Computed values

HSE06 gives the Mg-La-Mn-Al compound MgLaMn2Al [I-4m2, no. 119] (remark: doubtful: it relaxed to a cell whose proportions differ from the given one's by over 8%) a transverse sound velocity v_t of the polycrystalline aggregate of 2.150 km s⁻¹ and a Debye temperature from elastic constants of 248.8 K.
PBEsol predicts that SeSnTe3Zn2 [Cm, no. 8] has a transverse sound velocity v_t of the polycrystalline aggregate of 1.833 km s⁻¹ and a Debye temperature from elastic constants of 196.8 K.
PBEsol gives B3CMn8 [P422, no. 89] a transverse sound velocity v_t of the polycrystalline aggregate of 4.586 km s⁻¹ and a Debye temperature from elastic constants of 749.7 K.
PET-OMat-S (machine-learned potential) gives BaSrFe2O6 [Fm-3m] a transverse sound velocity v_t of the polycrystalline aggregate of 3.744 km s⁻¹ and a Debye temperature from elastic constants of 531.7 K.
MACE-MPA-0+D3(BJ) (machine-learned potential) gives AsBa2Bi3Ca2Zn2 [Cm, no. 8] a transverse sound velocity v_t of the polycrystalline aggregate of 1.635 km s⁻¹ and a Debye temperature from elastic constants of 173.8 K.
SevenNet-0 (machine-learned potential) predicts that the Sc-Co-Ir-Sn compound Sc6CoIr3Sn2 [I4mm, no. 107] has a transverse sound velocity v_t of the polycrystalline aggregate of 1.766 km s⁻¹ and a Debye temperature from elastic constants of 223.4 K.
EAM (force field) gives the Co-Ni-Pt-Cu compound Co4Ni5PtCu2 [I4/mmm, no. 139] a transverse sound velocity v_t of the polycrystalline aggregate of 2.566 km s⁻¹ and a Debye temperature from elastic constants of 380.8 K.
PBEsol predicts that AlGaPSb [P-4m2, no. 115] has a transverse sound velocity v_t of the polycrystalline aggregate of 2.956 km s⁻¹ and a Debye temperature from elastic constants of 337.8 K.
PBEsol predicts that D019 Al3Ti has a transverse sound velocity v_t of the polycrystalline aggregate of 4.597 km s⁻¹ and a Debye temperature from elastic constants of 607.7 K. In the lab, Al3Ti (I4/mmm) shows a Debye temperature of 681 K (single crystal, 295 K, from elastic constants, ultrasonic velocities).
PET-OMat-S (machine-learned potential) gives Hf8Co2MgAg [I4/mmm] a transverse sound velocity v_t of the polycrystalline aggregate of 2.037 km s⁻¹ and a Debye temperature from elastic constants of 251.2 K.
PBEsol gives Ti4NbCo [P4/mmm] a transverse sound velocity v_t of the polycrystalline aggregate of 2.469 km s⁻¹ and a Debye temperature from elastic constants of 333.7 K.
PBEsol predicts that the barium platinum tin silicide BaPtSnSi2 [I4mm, no. 107] has a transverse sound velocity v_t of the polycrystalline aggregate of 2.429 km s⁻¹ and a Debye temperature from elastic constants of 289.2 K.
PBEsol predicts that Hg2MgSSeTe [P21, no. 4] has a transverse sound velocity v_t of the polycrystalline aggregate of 1.473 km s⁻¹ and a Debye temperature from elastic constants of 161.9 K.
PET-OMAD-S (machine-learned potential) gives the Pd-Pt-Al compound PdPt3Al8 [Pm-3m, no. 221] a transverse sound velocity v_t of the polycrystalline aggregate of 2.495 km s⁻¹ and a Debye temperature from elastic constants of 324.1 K.
MACE-MPA-0 (machine-learned potential) gives Cu2SSeSnTe [P21, no. 4] a transverse sound velocity v_t of the polycrystalline aggregate of 1.725 km s⁻¹ and a Debye temperature from elastic constants of 198.9 K.
SevenNet-0 (machine-learned potential) predicts that BaO18Pb5Sr2Ta4 [P-6, no. 174] has a transverse sound velocity v_t of the polycrystalline aggregate of 1.788 km s⁻¹ and a Debye temperature from elastic constants of 234.7 K.